* cubic Ti3MnPt12 intermetallic in Im-3m: PBEsol+DMFT largest lasting magnetic moment of any d shell in the paramagnetic regime 4.138 μB, instantaneous d-shell moment (maximum over sites) 4.213 μB
* triclinic C7H5Br2NO2 in P-1, under 3 GPa: r²SCAN+D3(BJ) cell volume per atom 10.4 Å³/atom [lab value: C7H5Br2NO2 (P-1) at ambient pressure: volume = 12.35 Å³/atom (293 K, diffraction)]
* tetragonal rubidium potassium arsenide RbKAs6 in I422: DFT-PBEsol cell volume per atom 32.7 Å³/atom
* rhombohedral sodium gallium oxide NaGaO2 in R-3m, cell parameters taken from AgGaO2: DFT-HSE06 (remark: doubtful) directionally averaged hole effective mass (harmonic mean) 1.225 m_0
* orthorhombic platinum germanide Pt3Ge in Imma: r²SCAN+rVV10 (remark: doubtful: the average over energy may be far from the value at the Fermi level itself, and can even change the other way) N(E) within ~0.4 eV of E_F 0.308 states/eV per atom
* Ti4N3 in I4/mmm, at 10 GPa: DFT-r2SCAN cell parameter a 4.164 Å, c-axis length 8.398 Å, crystal density 5.326 g/cc, average distance from each atom to its closest neighbor 2.044 Å, minimum first-shell distance around N 1.992 Å, longest N bond length in the first coordination shell 2.100 Å
* rhombohedral Fr3Cs2AgSbP in R3m: PET-MAD-S 1.6 (machine-learned potential) modulus of rigidity (Hill average) 2.42 GPa, modulus of elasticity (Hill average) 6.93 GPa, elastic stiffness constant C11 25.27 GPa, elastic stiffness constant C12 19.53 GPa, elastic stiffness constant C13 7.17 GPa, elastic stiffness constant C33 31.52 GPa
* Cu2CdIn2Se5 in Cm: SevenNet-l3i5 (machine-learned potential) (remark: without LO-TO splitting) highest Γ-point phonon frequency 209 cm⁻¹
* β-O in R-3m: mBEEF total magnetic moment per atom 1.00 μB per atom
* L10 FeNi in P4/mmm, +1.2% uniaxial strain along [001]: DFT-PBEsol total magnetic moment per atom 1.59 μB per atom [lab value: unstrained Fe0.5Ni0.5 (alloy, Fm-3m): saturation moment per atom = 1.69 μB (experimental value quoted from Swartzendruber et al.)]
* rhombohedral Fe3Ni4 intermetallic in R3: DFT-HSE06 N(E) within ~0.2 eV of E_F 0.358 states/eV per atom, spin polarisation of the electronic states near the Fermi level -45.19 %, largest on-site spin moment 3.283 μB
* Y2ScNi9 in R-3m: DFT-PBEsol N(E) within ~0.4 eV of E_F 1.005 states/eV per atom, spin polarisation of the electronic states near the Fermi level -4.73 %, largest on-site spin moment 0.073 μB
* rhombohedral NiAlAsSe in R3m: DFT-PBEsol (remark: without LO-TO splitting) highest Γ-point phonon frequency 356 cm⁻¹
* orthorhombic Ta2MoGe2Si4 in C222: PET-OMat-S (machine-learned potential) modulus of rigidity (Hill average) 121.8 GPa, modulus of elasticity (Hill average) 297.2 GPa, Voigt-Reuss-Hill Poisson ratio ν_VRH 0.220, longitudinal wave speed c_L in a polycrystal 6.192 km/s, S-wave velocity of the polycrystalline material 3.708 km/s, Debye characteristic temperature from elastic data 496.3 K
* monoclinic C3HClO3 in P21/c: r²SCAN+D3(BJ) m_e* 4.16 m_0
* tetragonal MnCu4ZnInGa in P4/mmm: MACE-MPA-0 (machine-learned potential) (remark: doubtful: it relaxed to a cell whose proportions differ from the given one's by over 8%) enthalpy of formation -0.02 eV atom⁻¹
* monoclinic HfZrSTeSe2 in Pm: HSE03 theoretical energy band gap 0.34 eV
* cubic LiZrCu4 intermetallic in F-43m: DFT-PBEsol cell volume per atom 13.6 Å³/atom
* tetragonal Pd5Cu3 intermetallic in I4mm: PET-MAD-S 1.6 (machine-learned potential) K_0 158 GPa
* trigonal In4NAs3 in P3m1: GFN1-xTB (tight binding) cell volume per atom 24.8 Å³/atom
* monoclinic NbWRu2Ni4Si10 in C2: M11-L theoretical energy band gap 0.00 eV
* GaSb-I, ε_biax = -2.4% in the (001) plane, all other strains zero: DFT-r2SCAN (remark: without LO-TO splitting) highest Γ-point phonon frequency 239 cm⁻¹ [lab value: unstrained GaSb (zinc blende, F-43m): highest zone-centre phonon = 225.6 cm⁻¹ (Raman scattering)]
* trigonal barium strontium scandium oxide BaSrSc4O8 in P-31m: rigid-ion Morse (force field) elastic stiffness constant C44 24.66 GPa, Voigt-Reuss-Hill Poisson ratio ν_VRH 0.390
* C16H11ITe in P1: r²SCAN+D3(BJ) m_e* 1.61 m_0